Computed values

Within PBEsol, CdHgZnTe3 in Imm2, No. 44 is found to have a polycrystalline shear modulus in the Voigt-Reuss-Hill approximation of 16.45 GPa, a Young's modulus (Voigt–Reuss–Hill average) of 43.92 GPa, a Poisson's ratio (Voigt–Reuss–Hill average) of 0.335, a polycrystalline P-wave velocity of 3.181 km s⁻¹ and an aggregate shear-wave velocity V_S of 1.585 km s⁻¹.
Within PBEsol, PbCdSn2S4 in C2/m, No. 12 is found to have a volume of 23.4 Å3/atom.
Mn3Fe3GaSi in R3m, No. 160 ([0001] axis strained uniaxially by +1.5%) was studied in MACE-MPA-0 (machine-learned potential), where its E_strain equals 2.341 meV/atom and its σ (uniaxial, tension positive) equals 4.217 GPa.
Within MACE-MPA-0 (machine-learned potential), PtGe in P213, No. 198 is found to have a volume of 16.6 Å3/atom. Measurements on PtGe (Pnma) find a volume of 16.14 Å³/atom (diffraction).
Within PET-OMat-S (machine-learned potential), rutile TiO2 (at 6 GPa) is found to have a volume of 10.4 Å3/atom. As measured, TiO2 (P42/mnm) at ambient pressure has a volume of 10.39 Å³/atom (300 K, diffraction).
GeSb2Te4 in R-3m, No. 166 (-1% (0001) biaxial strain) was studied in r2SCAN (remark: doubtful), where its DOS near E_F (about ±0.2 eV) equals 0.315 states/eV per atom.
IrNiGeSi in Pmn21, No. 31 was studied in r2SCAN (remark: doubtful: it includes the strain energy of another functional's geometry), where its enthalpy of formation equals -0.48 eV per atom.
Sc2InN3 in P-3m1, No. 164 was studied in PBEsol, where its calculated minimum direct band gap equals 2.064 eV.